First-principles data

WFe2Al [Fm-3m] by DFT (PBEsol) (remark: not the ground state) → volume 12.2 Å³ per atom
Li2AuAs [Fm-3m] by r2SCAN+D3(BJ) → density of states within about 0.2 eV of the Fermi level 0.288 states/eV per atom, mean Fermi velocity 8.988 10⁵ m/s
MgCdS2 [P3m1] by DFT (PBE) → volume 24.5 Å³ per atom
WCrSi4 [Cmmm], ε_biax = +0.8% in the (001) plane by PET-OMAD-S (machine-learned potential) → energy relative to the unstrained cell 2.612 meV/atom, mean in-plane stress, positive in tension 4.037 GPa
CdCO3 [R-3c], constrained to the MnCO3 lattice by DFT (PBE) → mean distance to the nearest neighbour 1.468 Å, mean distance from the Cd site to its 6 nearest neighbours 2.215 Å
CoNiSi4 [C2/m] by DFT (PBE) → density of states within about 0.4 eV of the Fermi level 0.184 states/eV per atom
H2CdTiO4 [Pm] by DFT (PBEsol) → mean electron mass 1.59 electron masses
open-framework Si (Si24) [Cmcm], at 2 GPa by spline MEAM (force field) → volume 20.6 Å³ per atom [experimental value: Si (Fd-3m) at ambient pressure: volume = 20.02 Å³/atom (diffraction)]
ordered Zr0.2Ti0.8N [Immm] by DFT (PBE) → volume 10.2 Å³ per atom
Na2CaNI [P4/mmm] by DFT (PBE) → energy of formation -0.61 eV per atom
ordered Ta0.5Nb0.5O2 [Cmmm], pressure: 10 GPa by AM05+U → density of states within about 0.2 eV of the Fermi level 0.455 states/eV per atom
Ni8Ge3Si [P-6m2] by LAK → density of states within about 0.4 eV of the Fermi level 0.527 states/eV per atom